DFT results

formula  space group  case  functional  remark  result  experiment
MoVS2Se2  No. 156  -2.4% (0001) biaxial strain  LDA  -  total magnetic moment per atom 0.1 Bohr magnetons per atom  -
rock-salt SrTe  -  -  PBE+D3(BJ)  -  theoretical Eg^dir 2.632 eV  smallest direct gap = 3.6 eV (optical spectroscopy)
Sb2SeTe2  No. 160  -  PET-OMAD-S+D3(BJ) (machine-learned potential)  -  atomic volume 28 Å³/atom  Sb2SeTe2 (R-3m): volume = 30.32 Å³/atom (302 K, diffraction)
ordered AlAs0.5P0.5  No. 115  lattice parameters set to Ga2AsP values  PET-OMat-S+D3(BJ) (machine-learned potential)  -  lowest ω_opt(Γ) (< 0 if imaginary) 111.0 cm-1  -
CoIn2TiN4  No. 187  -  PET-OMat-S (machine-learned potential)  without LO-TO splitting  top zone-centre optical mode 548 cm-1  -
Ba2TiTaO6  No. 123  -0.5% (001) biaxial strain  PBEsol  -  atomic volume 13 Å³/atom  -
Zn2SSe  P3m1  -1% biaxial strain in the (0001) plane  SevenNet-0 (machine-learned potential)  -  lowest ω_opt(Γ) (< 0 if imaginary) 66.73 cm-1  -
ordered PtZr0.5Ti0.5S4  -  2D slab  PBEsol  -  directionally averaged hole effective mass (harmonic mean) 0.606 mₑ  -
B4 ZnO  -  +3% (0001) biaxial strain  PBEsol  -  theoretical VBM–CBM gap 0.7 eV  unstrained ZnO (P63mc): band gap = 3.2 eV (300 K)
Ni  P63/mmc  -  PBEsol  without LO-TO splitting  top zone-centre optical mode 311 cm-1  -
ZnSnO3  No. 155  -  PBEsol  -  theoretical Eg^dir 1.198 eV  ZnSnO3 (R-3): band gap = 3.7 eV (powder, optical absorption)
PtNi6CuAl8  No. 47  -  WC  -  N(E) within ~0.4 eV of EF 0.348 states/eV per atom  -